First-principles data

Crystal & Space group & System & experiment & Theory & Remark & Result \\
\hline
rhombohedral Hf$_{2}$PSe & R3m, No. 160 & - & - & LDA & - & calculated band gap 0.00 eV \\
orthorhombic TiWSi & Pnma, No. 62 & neutral Si antisite on the W site (Si$_\text{W}$), supercell size: 24 atoms & - & HSE12 & - & density of states within about 0.4 eV of the Fermi level 0.303 states/eV per atom \\
triclinic Pb$_{2}$CdS$_{2}$Se & P1, No. 1 & (010)-oriented surface, 4.2 Å slab & - & optB88-vdW & - & ionization energy 5.03 eV \\
rhombohedral CuAlSe$_{2}$ & R3m, No. 160 & (11-20)-oriented surface, 11.9 Å slab & - & HSE06 & - & ionization energy 5.48 eV \\
monoclinic Pt$_{3}$AgCu$_{8}$ & C2/m, No. 12 & - & - & PET-OMat-S (machine-learned potential) & - & formation energy -0.10 eV per atom \\
tetragonal MgAu$_{5}$Al & P4/mmm, No. 123 & - & - & r2SCAN & - & lattice constant a 4.217 Å; lattice constant c 7.001 Å \\
trigonal Rb$_{2}$NaIrCl$_{6}$ & P-3m1, No. 164 & (11-20)-oriented surface, 7.0 Å slab & - & BLYP & doubtful: it includes the strain energy of another functional's geometry & surface energy 0.14 J/m² \\
SrFeRhAs2 & I-4m2 & - & - & v2-sregTM & - & calculated band gap 0.00 eV \\
sigma-Ni$_{2}$P$_{2}$O$_{7}$ & - & (010)-oriented surface, 4.9 Å slab & - & r2SCAN & not the ground state & magnetic moment 0.36 μB per atom \\
2H-WSe$_{2}$ & - & - & band gap 1.2 eV (2H) & HSE06+D3(BJ) & - & calculated widest gap near the Fermi level 1.484 eV; calculated gap between filled and empty levels 1.484 eV \\
ThMn12-type Be$_{12}$Ti & - & - & - & r2SCAN & - & density of states within about 0.4 eV of the Fermi level 0.191 states/eV per atom \\
hexagonal Mn$_{5}$Ir & P-62m, No. 189 & Mn-site Ni (Ni$_\text{Mn}$) (next to 2 Ir and 10 Mn), 1 in every 30 substituted & - & HSE06 & doubtful: the reference from which the result counts may be unsound & substitution energy -1.99 eV \\
rhombohedral VTa$_{2}$NbC$_{4}$ & R3m, No. 160 & neutral vacant vanadium site (Va$_\text{V}$), 32-site supercell, all Δμ = 0 relative to the elemental phases & - & TM & doubtful: it includes the strain energy of another functional's geometry & formation energy 4.92 eV \\
Pd3Bi2S2 & I213 & neutral Pd interstitial, 28-atom cell, from the pure elements & - & r2SCAN+rVV10 & doubtful: it includes the strain energy of another functional's geometry & formation energy 0.48 eV \\
monoclinic ordered CdS$_{0.6}$Se$_{0.4}$ & C2, No. 5 & neutral vacant Cd site (Va$_\text{Cd}$) (site 1 of 3), supercell size: 30 atoms & - & RS-DDH & - & calculated widest gap near the Fermi level 2.028 eV; calculated gap between filled and empty levels 2.028 eV \\
monoclinic InGa$_{3}$Al$_{2}$N$_{6}$ & C2, No. 5 & (100)-oriented surface, 9.6 Å slab & - & HISS+SOC & - & electron affinity 3.46 eV \\
cubic ordered NpAs$_{0.25}$P$_{0.75}$ & Im-3m, No. 229 & - & - & HSE06 & doubtful: it includes the strain energy of another functional's geometry & energy of mixing from NpAs and NpP in the Pm-3m structure 10.63 meV/atom \\
Hg4Sr3ZnO8 & R-3m & - & - & HSE06 & - & formation energy -1.43 eV per atom \\
Mn2AuN(11-20) surface & R-3m & 8.6 Å thick film & - & WC & doubtful: it includes the strain energy of another functional's geometry & surface energy 2.03 J/m² \\
orthorhombic Rb$_{2}$LiSb & Cmcm, No. 63 & - & - & PBEsol & - & median energy of the optical transitions 2.643 eV \\
tetragonal ordered ZrIn$_{0.5}$Al$_{0.5}$ & I-4m2, No. 119 & - & - & HSE06 & - & calculated band gap 0.00 eV \\
monoclinic Zr$_{6}$C$_{3}$N$_{2}$ & C2/m, No. 12 & - & - & r2SCAN & - & lattice constant a 5.736 Å; lattice constant b 9.912 Å; lattice constant c 5.700 Å \\
δ-Cr & - & substitutional Si impurity (Si$_\text{Cr}$) (14-fold site), 1 in every 32 substituted & - & r2SCAN+rVV10 & - & substitution energy -0.73 eV \\
monoclinic Ag$_{3}$In & C2/m, No. 12 & In-site Ga (Ga$_\text{In}$), 1 in every 8 substituted & - & HSE06 & - & density of states within about 0.4 eV of the Fermi level 0.272 states/eV per atom \\